| formula | space group | system | functional | result | lab value |
|---|---|---|---|---|---|
| phenacite-type germanium nitride | - | P63/m starting geometry | GLLB-SC | computed minimum direct band gap 3.633 eV | - |
| SnFe2PbO6 | R3, no. 146 | -1.6% axial strain in the [0001] direction | PBEsol | maximum atom-resolved spin moment 3.662 Bohr magnetons; elastic strain energy 1.515 meV per atom; uniaxial stress (tension positive) -2.296 GPa | - |
| VSnSe4 | P2/m | - | LDA | magnetic moment 0.00 Bohr magnetons per atom | - |
| silica (SiO2) | P6222, no. 180 | (0001) biaxial strain, ε = +1% | PBE | atomic volume 14.1 Å3/atom | unstrained SiO2 (P6222): volume = 13.23 Å³/atom (diffraction) |
| fcc platinum | - | at a pressure of 3 GPa | PBEsol | lattice constant a 3.903 Å; D_calc 21.79 g cm⁻³; mean nearest-neighbor separation 2.760 Å; shortest bond length from Pt to its first coordination sphere 2.760 Å; first-shell Pt bond distance (max.) 2.760 Å; volume change -1.002 % | Pt (cubic, Fm-3m) at ambient pressure: density = 21450 kg/m³, or 21.45 g/cm³ (293 K); Pt (fcc, Fm-3m) at ambient pressure: a = 3.924 Å |
| chromium(III) oxychloride (CrOCl) | - | two-dimensional (2D) nanosheet, +2.4% in-plane biaxial strain | LDA (VWN) | maximum atom-resolved spin moment 2.613 Bohr magnetons | - |
| In2ScAlN4 | Pm | - | LDA | computed energy gap 1.14 eV | - |
| GeSc2Se2Te2 | R-3m, no. 166 | at a pressure of 3 GPa | PBE+D3(BJ) | atomic volume 24.8 Å3/atom | - |